Computed values

RaPb2(CO3)2F2 in R-3m by r2SCAN → band gap Eg neglecting spin-orbit coupling (r2SCAN) 4.70 eV
Zn₇Ba₂F₁₈ in P1̄ by r2SCAN → band gap Eg neglecting spin-orbit coupling (r2SCAN) 4.98 eV
GeO2 in Fddd by r2SCAN → band gap Eg neglecting spin-orbit coupling (r2SCAN) 4.13 eV [observed: GeO2 (rutile, P42/mnm): band gap = 4.68 eV (10 K, optical absorption)]
La₂CaTe₄ in I4̄2d by r2SCAN → band gap Eg neglecting spin-orbit coupling (r2SCAN) 1.57 eV